[DFT (r2SCAN)] FeTi (Pm-3m), (110) surface, non-spin-polarized: E_surf = 3.0 J/m^2
[RPBE] FeCoAlSi (F-43m), (110) surface, slab: large: E_ads of COOH (RPBE) = -1.09 eV, E_ads of HCOO (RPBE) = -1.36 eV, E_ads(COOH) − E_ads(HCOO) (RPBE) = 0.27 eV
[DFT (r2SCAN)] O7SiTa2 (C2/c): net magnetic moment μ = 0.0 Bohr magnetons per atom
[DFT (r2SCAN)] As5C8Hf12 (P-6m2): B0 = 190 GPa
[DFT (r2SCAN)] O6P4 (Cmcm), (110) surface, a different cut: E_surf = 0.1 J/m^2
[r2SCAN+rVV10] Ge11Hf2O30Pb2 (P-31m): atomic volume = 10 A^3/atom
[DFT (r2SCAN)] Ge6NiSc2 (Cmmm), (151) surface, non-spin-polarized: work function φ = 4.4 eV
[DFT (r2SCAN)] Cs2F4Sn (Cmcm), (010) surface (remark: about 1.2 eV less on a face of like energy): semilocal IP = 4.55 eV, electron affinity (semilocal DFT) = 2.38 eV
[r2SCAN+rVV10] Sb2ScTe2 (R-3m): G = 15 GPa, E = 40 GPa
[DFT (r2SCAN)] Sc2Zr2C3 (C2/m): E_f = -0.8 eV atom⁻¹
[r2SCANh] O5TaV (P2_1/c): theoretical Eg = 2.9 eV
[DFT (r2SCAN)] Lu7Pt16Cu8Be (I4/mmm): net magnetic moment μ = 0.0 Bohr magnetons per atom
[hybrid DFT (HSE06)] Ca2La2Mn2O9 (P321): atomic volume = 13 A^3/atom
[DFT-PBEsol] SbSc2Se (R-3m): B0 = 80 GPa
[DFT (r2SCAN)] Li31MnO8SeCl15 (Pm): net magnetic moment μ = 0.0 Bohr magnetons per atom
[HSEsol] calcite-type ScBO3 (R-3c): E_f = -3.3 eV atom⁻¹
[DFT-PBEsol] Ba2GeLa2S3 (Pmma): E_f = -1.8 eV atom⁻¹
[r2SCAN+rVV10] Bi2C3Nb4 (P-3m1), (0001) surface: work function φ = 3.9 eV
[DFT (r2SCAN)] Au7Cu11Si2 (C2): atomic volume = 14 A^3/atom
[DFT (r2SCAN)] Ac2FLa6NO10 (P2/m): B0 = 112 GPa
[DFT (r2SCAN)] FeMoP (Pnma): atomic volume = 12 A^3/atom
[r2SCAN+rVV10] B-Nb2O5: atomic volume = 12 A^3/atom; vs observed: volume = 11.91 Å³/atom (diffraction)
[DFT (r2SCAN)] Co4Si9Th7 (P-6): largest atomic magnetic moment = 1.17 Bohr magnetons, magnetization = 0.00 T, unsigned degree of spin polarisation at EF = 0.00 %, energy by which FM order is favored over the best competing order = -13 meV per magnetic atom
[DFT (r2SCAN)] AlRu6Si2Ti3 (Immm), (011) surface: work function φ = 4.1 eV